{"compound": "1T-TaSe2", "space_group": "P-3m1", "method": "LDA", "volume [Å³/atom]": 20, "experimental value": "TaSe2 (P63/mmc): volume 21.67 Å³/atom (diffraction)"}
{"compound": "Mg2BeS3", "space_group": "Imm2", "method": "r²SCAN", "volume [Å³/atom]": 20}